* NaLiZnO2 [C2/m], Mg substituting for Li, 1 in 6: r2SCAN+rVV10 theoretical widest DOS gap near the Fermi level EF 1.838 eV, theoretical energy of the lowest unoccupied state relative to the highest occupied state 0.000 eV
* MgCd6ZnSe8 [P-42m], Sb substituting for Se (next to 3 Cd and 1 Mg), 1 in 16: HSE06 (remark: doubtful) theoretical widest DOS gap near the Fermi level EF 0.574 eV, cell spin magnetic moment 1 μB, max. atomic spin moment ms 0.347 μB
* Cs₂KRhF₆ [Fm3̄m]: AM05 theoretical widest DOS gap near the Fermi level EF 2.014 eV, theoretical energy of the lowest unoccupied state relative to the highest occupied state 2.014 eV
* ScAl2CNO [R-3m], Lu substituting for Sc (next to 6 C), 1 in 6: HSE06 theoretical widest DOS gap near the Fermi level EF 1.042 eV, theoretical energy of the lowest unoccupied state relative to the highest occupied state 1.042 eV
* Ba2BiTaO6 [R-3]: HSE06 theoretical widest DOS gap near the Fermi level EF 3.621 eV, theoretical energy of the lowest unoccupied state relative to the highest occupied state 3.621 eV [experimental value: Ba2BiTaO6 (R-3): band gap = 3.2 eV (film, 40 nm, optical absorption)]
* Gd₃YO₆ [R3̄]: DD-r2SCANH theoretical widest DOS gap near the Fermi level EF 6.296 eV, theoretical energy of the lowest unoccupied state relative to the highest occupied state 6.296 eV, max. atomic spin moment ms 6.944 μB
* CoB₂O₄ [C2/c], Sb replacing Co (SbCo), doped with 25% antimony: HISS (remark: not the ground state) theoretical widest DOS gap near the Fermi level EF 2.333 eV, theoretical energy of the lowest unoccupied state relative to the highest occupied state 2.333 eV, cell spin magnetic moment 8 μB, max. atomic spin moment ms 2.650 μB
* RbCa2Cl5 [Immm], neutral Cl vacancy (3-fold site), 32-atom cell: AM05 (remark: doubtful: a missing or small moment may come from starting with too little spin, or none) theoretical widest DOS gap near the Fermi level EF 3.864 eV, theoretical energy of the lowest unoccupied state relative to the highest occupied state 0.000 eV
* orthorhombic YInO₃, Ga replacing In (GaIn), doped with 25% gallium: HSE06 theoretical widest DOS gap near the Fermi level EF 4.454 eV, theoretical energy of the lowest unoccupied state relative to the highest occupied state 4.454 eV [experimental value: undoped YInO3 (P63cm): band gap = 3.8 eV (powder, diffuse reflectance edge)]
* BaBPO5 [P3121]: PBEsol+D3(BJ) theoretical widest DOS gap near the Fermi level EF 5.622 eV, theoretical energy of the lowest unoccupied state relative to the highest occupied state 5.622 eV
* ScGaO₃ [R3], Ti replacing Sc (TiSc) (site 1 of 2), sublattice concentration 1/8: DD-RSH-CAM (remark: doubtful) theoretical widest DOS gap near the Fermi level EF 4.507 eV
* kesterite Cu₂ZnSnSe₄ [I4̄]: HISS (remark: doubtful) theoretical widest DOS gap near the Fermi level EF 1.413 eV [experimental value: band gap = 1.0 eV]
* β-TaNO [P2₁/c]: LDA theoretical widest DOS gap near the Fermi level EF 1.826 eV, theoretical energy of the lowest unoccupied state relative to the highest occupied state 1.826 eV [experimental value: band gap = 2.5 eV (approximate value)]
* MgCd₂ZnS₄ [R3m], neutral antisite Zn on the Mg sublattice (ZnMg), supercell of 32 atoms: OFR2 theoretical widest DOS gap near the Fermi level EF 1.514 eV, theoretical energy of the lowest unoccupied state relative to the highest occupied state 1.514 eV
* rhombohedral BiFeO₃ [R3c], Mo replacing Fe (MoFe), sublattice concentration 1/6: HSE06 theoretical widest DOS gap near the Fermi level EF 1.671 eV, theoretical energy of the lowest unoccupied state relative to the highest occupied state 1.483 eV, cell spin magnetic moment 2 μB, max. atomic spin moment ms 4.077 μB
* InGaAl₃Sb₅ [P1], Tl replacing Al (TlAl) (site 3 of 3), sublattice concentration 1/9: DD-RSH-CAM theoretical widest DOS gap near the Fermi level EF 0.938 eV, theoretical energy of the lowest unoccupied state relative to the highest occupied state 0.938 eV